First-principles data

compound & space group & system & theory & volume [Å³ per atom] & experiment \\
\hline
CdCu2SiTe4 & Aem2 & - & PBEsol+D3(BJ) & 26.3 & - \\
AuBi2Pd & P-3m1 & 2 GPa & r2SCAN+rVV10 & 23.4 & - \\
AlHgZr2 & P4/mmm & - & PBEsol & 19.6 & - \\
Ag2Cu2Pd3 & C2/m & - & EAM (force field) & 14.7 & - \\
Nb2Re2S5Te3 & P3m1 & -2% biaxial strain in the (0001) plane & rev-vdW-DF2 & 19.9 & - \\
C8H6S2 & P21/c & -1.5% strain applied along the [001] axis & r2SCAN+D3(BJ) & 11.4 & unstrained C8H6S2 (P21/c): volume 11.85 Å³/atom (173 K, diffraction) \\
O2Si & I41/amd & - & HSE06 & 8.5 & O2Si (P3121): volume 12.62 Å³/atom (diffraction) \\
Sc2In3YP6 & P3m1 & - & PBEsol & 20.0 & - \\
C4H6N4O3S2 & P-1 & - & r2SCAN+D4 & 10.5 & volume 10.81 Å³/atom (100 K, diffraction) \\
Al3Ni2Pt & P3m1 & (10-10) in-plane biaxial strain of +0.5% & r²SCAN & 13.5 & - \\
GePt2S4Se2 & P3m1 & - & r2SCAN+rVV10 & 20.3 & - \\
CuZnO2 & P3m1 & -2% uniaxial strain along [1-100] & r²SCAN & 11.5 & - \\
lacunar spinel GaNb4S8 & - & 8 GPa & r²SCAN & 18.0 & GaNb4S8 (F-43m) at ambient pressure: volume 19.15 Å³/atom (50 K, diffraction) \\
Cd2ZnC10N4O8H14Cl4 & P-1 & - & PBEsol & 12.2 & - \\
Ga2SnI6 & R3 & - & HSE06+D3 & 42.8 & - \\
Ca2F2Te & P-3m1 & (11-20) in-plane biaxial strain of -1% & MACE-MPA-0 (machine-learned potential) & 21.0 & - \\
LiAg4Zn4 & I4/mmm & - & PBEsol & 15.0 & - \\
As7BiO12 & P1 & - & SevenNet-l3i5+D3(BJ) (machine-learned potential) & 14.8 & - \\
AlBa2Co & R3m & - & LDA & 32.2 & - \\
FeGaSnZr6 & P-6 & (0001) in-plane biaxial strain of -2% & r²SCAN & 20.3 & - \\
alpha-AgGaO2 & - & (0001) in-plane biaxial strain of +2.25% & SevenNet-l3i5 (machine-learned potential) & 13.0 & unstrained AgGaO2 (Pna21): volume 13.59 Å³/atom (293 K, diffraction) \\
HfNi2Si2 & I4/mmm & +1% strain applied along the [110] axis & PET-OMAD-S (machine-learned potential) & 13.3 & - \\
Ir5P5Ta4 & I-4 & 4 GPa & r²SCAN & 17.5 & - \\
AsGaO4 & C2221 & - & HSE06 & 15.8 & AsGaO4 (P3121): volume 13.63 Å³/atom (293 K, diffraction) \\
Ge4Pd & P3121 & - & PBEsol & 17.8 & - \\
CoCr3 & Pm-3n & - & PET-OMat-S (machine-learned potential) & 11.2 & - \\
S4ScTa & P2/m & (100) in-plane biaxial strain of +0.8% & HSE06+D3 & 21.9 & - \\
wurtzite MgTe & - & - & LDA & 32.2 & volume 33.00 Å³/atom (diffraction) \\
AsTeU & P4/nmm & - & N12 & 24.0 & volume 25.36 Å³/atom (diffraction) \\
AsIn3Sb2 & I4/mmm & - & AM05 & 26.0 & - \\
ZrTi6C2N5 & Cm & -1% uniaxial strain along [010] & PBEsol & 9.8 & - \\
GeHf3Si2Zr3 & P-62m & (11-20) in-plane biaxial strain of +0.5% & r²SCAN & 19.7 & - \\